AlAuTiZn [P2/m] was studied in GGA-PBEsol, where its mean atomic volume equals 15.3 A^3/atom.
AsSSc3 [P2_1/m] was studied in SG4, where its mean atomic volume equals 19.7 A^3/atom.
Au4Ba3In2 [C2/m] was studied in GGA-PBEsol, where its mean atomic volume equals 27.9 A^3/atom.
Within GGA-PBEsol, Ga2Ta3Zr [Fmm2] is found to have a mean atomic volume of 17.2 A^3/atom.
Within GGA-PBEsol, Ba2Br2HgO2 [C2/m] is found to have a mean atomic volume of 25.6 A^3/atom.
GdGa3O6 [C2/m] was studied in SevenNet-0 (machine-learned potential), where its mean atomic volume equals 12.9 A^3/atom.
In the lab, InTaO4 (P2/c) shows a volume of 11.98 Å³/atom (diffraction). Within r2SCAN meta-GGA, InTaO4 [C2/m] is found to have a mean atomic volume of 14.3 A^3/atom.
TiNb2Ru3 [P-3m1] was studied in r²SCAN+SOC, where its mean atomic volume equals 15.3 A^3/atom.
Cu3SbTe4 [I-42m] was studied in r²SCAN+rVV10, where its mean atomic volume equals 27.4 A^3/atom.
Within r2SCAN meta-GGA, Ti3Rh6FeCo2 [C2/m] (remark: not the ground state; doubtful: it relaxed to a cell whose proportions differ from the given one's by over 8%) is found to have a mean atomic volume of 13.7 A^3/atom.
Within GGA-PBEsol, FePdNi4 [C2/m] is found to have a mean atomic volume of 11.3 A^3/atom.
Al3NiRh2 [P4/mmm] was studied in OFR2, where its mean atomic volume equals 12.7 A^3/atom.
Within PET-MAD-S 1.6 (machine-learned potential), Zr4Sb2AsP [P-3m1] is found to have a mean atomic volume of 21.9 A^3/atom.
AlCuEr [P-62m] was studied in GGA-PBEsol, where its mean atomic volume equals 18.3 A^3/atom.
Within GGA-PBEsol, Au5TiZn4 [P4/mmm] is found to have a mean atomic volume of 15.6 A^3/atom.
BaCa2PSb [P4mm] was studied in HSE06 hybrid DFT, where its mean atomic volume equals 38.3 A^3/atom.